Task: estimate the BEEF-vdW result for the V_Mo^{0} defect (15-fold site) in Mo10Si5P in C2, no. 5 (32-atom supercell).
Answer: density of states within about 0.4 eV of the Fermi level 0.660 states/eV per atom

Task: estimate the DFT-HSE06 result for HfVCo4 in F-43m, no. 216.
Answer: density of states within about 0.4 eV of the Fermi level 0.419 states/eV per atom, spin polarisation near the Fermi level -21.81 % and largest spin moment on one atom 1.685 μB

Q: What does PBEsol+DMFT give for Hf2MnFeIr2Al2 in P-4m2, no. 115?
A: The largest lasting moment of a d shell in the paramagnet is 2.190 μB and the largest instantaneous moment of a d shell is 2.720 μB.

Q: What does SevenNet-0 (machine-learned potential) give for BaPdSn in P213, no. 198?
A: The lowest optical phonon at the zone centre (negative if imaginary) is 24.34 cm⁻¹.

Task: estimate the DFT-r2SCAN result for the V_Al^{0} defect (next to 6 Al, 4 Co, 2 Ni and 2 Ru) in Ru2Co3NiAl6 in Pmmm, no. 47 (24-atom supercell).
Answer: density of states within about 0.4 eV of the Fermi level 0.522 states/eV per atom

Task: estimate the DFT-r2SCAN result for a (110)-oriented Nb4Mo surface in I4/m, no. 87 (10.3 Å slab).
Answer: computed band gap 0.00 eV

Task: estimate the DFT-HSE06 result for the Pd_Ni defect in HNiOF in R3m, no. 160 (1 in every 7 substituted).
Answer: largest spin moment on one atom 1.747 μB

Q: What does SOGGA11 give for Zn substituting for Au in HfAuIn in Cmcm (1 in 10) (remark: doubtful: it includes the strain energy of another functional's geometry)?
A: The substitution energy is 1.06 eV.

Task: estimate the DFT-PBEsol result for a (11-20)-oriented CaCu2S2 surface in P-3m1, no. 164 (15.4 Å slab).
Answer: ionization energy 3.98 eV

Task: estimate the DFT-r2SCAN result for Ta4Cu3 in P6/mmm, no. 191.
Answer: density of states within about 0.4 eV of the Fermi level 0.761 states/eV per atom

Task: estimate the DFT-PBEsol result for a (11-20)-oriented SrCa2Mg2Ga2 surface in R-3m, no. 166 (9.7 Å slab).
Answer: work function 3.30 eV

Task: estimate the DFT-r2SCAN result for a (11-20) surface slab of TiZnGa (t ≈ 8 Å, outermost Ga atoms replaced with Al).
Answer: work function 4.60 eV

Q: What does PBEsol+DMFT give for Ba3Hf2MnO9 in P-3m1, no. 164?
A: The largest lasting moment of a d shell in the paramagnet is 2.978 μB and the largest instantaneous moment of a d shell is 3.179 μB.

Task: estimate the r2SCAN+rVV10 result for a (10-10)-oriented hexagonal CdTe surface (11.9 Å slab).
Answer: computed band gap 1.63 eV
When CdTe (P63mc) is measured, the band gap is 1.47 eV (film, UV-Vis absorption).

Task: estimate the r2SCAN+SOC result for the (110) surface of TaVW4 in P4/mmm (4.4 Å film) (remark: doubtful: it includes the strain energy of another functional's geometry).
Answer: surface energy 3.30 J/m2

Q: What does PET-MAD-S 1.6+D3(BJ) (machine-learned potential) give for the (010) surface of K2Sn3Te5 in C2/m (9.0 Å film)?
A: The surface energy is 0.34 J/m2.

Q: What does DFT-HSE06 give for a (001)-oriented Zr5Te4 surface in I4/m, no. 87 (5.7 Å slab)?
A: The work function is 3.62 eV.

Q: What does DFT-r2SCAN give for a (111) film of Cu2P (about 12 Å thick)?
A: The computed band gap is 0.00 eV.

Q: What does DFT-PBEsol give for the F_i^{0} defect in NaLaHf2O6 in Imm2, no. 44 (supercell size: 30 atoms, reference: pure elements)?
A: The defect formation energy is -0.70 eV.

Task: estimate the DFT-PBEsol result for MgPdAu6 in Fmmm, no. 69.
Answer: volume 16.6 Å³/atom

Q: What does PBEsol+DMFT give for MgRuO4 in P21/c, no. 14?
A: The largest lasting moment of a d shell in the paramagnet is 0.875 μB and the largest instantaneous moment of a d shell is 1.844 μB.

Q: What does DFT-r2SCAN give for a (010)-oriented Na3LiWO5 surface in P-1, no. 2 (11.4 Å slab)?
A: The computed band gap is 3.63 eV.

Task: estimate the DFT-PBEsol result for the Zn_Au^{0} defect (12-fold site) in LaAu9Zn3 in P-1, no. 2 (supercell size: 26 atoms, reference: pure elements).
Answer: defect formation energy -0.08 eV

Q: What does rev-vdW-DF2 give for ordered HfS0.2Se1.8 in Cm, no. 8?
A: The hole mass (harmonic mean over directions) is 0.297 m_e.

Q: What does DFT-HSE06 give for the Mn_Zn defect in Cd3ZnS3Te in P3m1, no. 156 (1 in every 4 substituted)?
A: The computed widest gap near the Fermi level is 0.705 eV, the computed gap between filled and empty levels is 0.705 eV, the net spin moment of the cell is 5 μB and the largest spin moment on one atom is 4.505 μB.

Q: What does DFT-HSE06 give for a (10-10)-oriented Y6RuGa2 surface in P-62m, no. 189 (13.4 Å slab) (remark: doubtful: it includes the strain energy of another functional's geometry)?
A: The surface energy is 1.07 J/m2.

Q: What does DFT-r2SCAN give for Ti3VC2P2 in P3m1, no. 156?
A: The lattice constant a is 3.153 Å and the lattice constant c is 11.29 Å.

Task: estimate the DFT-PBEsol result for a (010)-oriented Sr2FeTaO6 surface in P21/c, no. 14 (8.4 Å slab) (remark: not the ground state).
Answer: electron affinity 4.89 eV

Task: estimate the PBEsol+SOC result for a (010)-oriented NaMn3O6 surface in C2/m, no. 12 (4.2 Å slab).
Answer: largest spin moment on one atom 3.088 μB and largest orbital moment on one atom, in size 0.017 μB

Q: What does DFT-r2SCAN give for CaMgY2O8 in Cm?
A: The density is 3.998 g/cm³, the mean distance to the nearest neighbour is 1.886 Å, the lattice constant a is 13.65 Å, the lattice constant b is 3.672 Å, the lattice constant c is 6.569 Å and the β of the conventional cell is 110.9 °.

Q: What does DFT-r2SCAN give for Y6SiS5 in C2/m, no. 12?
A: The density of states within about 0.4 eV of the Fermi level is 0.363 states/eV per atom.

Q: What does OFR2 give for the Au_Pd defect (next to 4 Ag and 8 Pd) in HfPd6Ag in P4/mmm, no. 123 (1 in every 24 substituted)?
A: The substitution energy is -0.25 eV.